formula, space group, system, method, remark, result, experiment
uranium trialuminide, Pm-3m, -, r²SCAN, -, lattice constant a 4.288 Å, a = 4.254 Å
tantalum tetrachloride, C2/m, -, B3LYP, -, lattice constant a 19.264 Å; lattice constant b 6.903 Å; lattice constant c 12.430 Å; cell angle β 130.46 degrees, "a = 11.898, b = 6.775, c = 8.145 Å (diffraction cell quoted from ICSD 402406, on the paper's own axes)"
barium hexaboride, Pm-3m, at the HSE06 geometry, QSGW with the vertex, -, calculated band gap 0.71 eV, -
vacancy-ordered double perovskite Rb2SnBr6, Fm-3m, on the r2SCAN+rVV10 structure, LC-ωPBE, -, calculated least direct gap 7.18 eV, -
L12-ordered CoPt3, -, -, revPBE, in its own antiferromagnetic order, net moment 0.00 μB/atom, saturation moment per atom = 0.7 μB
barium sulfate, Pnma, -, revTPSS, -, volume 14.6 Å³/atom, volume = 14.44 Å³/atom (diffraction)
C14 ScFe2, P6_3/mmc, -, B3LYP, -, net moment 1.30 μB/atom, "net moment = 0.773 μB/atom (at 4 K, from magnetisation isotherms, on a powder)"
chalcopyrite CuGaS2, I-42d, -, MS2, -, elastic constant C33 116 GPa; elastic constant C44 50.3 GPa; elastic constant C66 51.0 GPa, -
monoclinic B2S3, P21/c, -, r2SCAN+D3, -, volume 19.8 Å³/atom, volume = 20.04 Å³/atom (diffraction)
RbAg2SbS4, P3_221, -, vdW-DF2, -, volume 29.7 Å³/atom, volume = 26.49 Å³/atom (diffraction)
Pr2Te4O11, C2/c, on the r2SCAN structure, B3LYP, 4f levels left out, calculated band gap 5.07 eV, -
wurtzite copper(I) hydride, -, -, DFT-LDA, -, calculated least direct gap 1.37 eV, -